DFT results

tetragonal GaIn4As5 (No. 119) by HISS => calculated direct gap E_g,dir 0.752 eV, hole effective mass (harmonic mean over directions) 0.105 mₑ; vs lab value: In0.8Ga0.2As (alloy, zinc blende, F-43m): band gap = 0.52 eV (film, 300 K, photoluminescence)
orthorhombic RhInO3(0 0 1) surface (No. 62), 7.9 Å film by r2SCAN meta-GGA => calculated direct gap E_g,dir 0.855 eV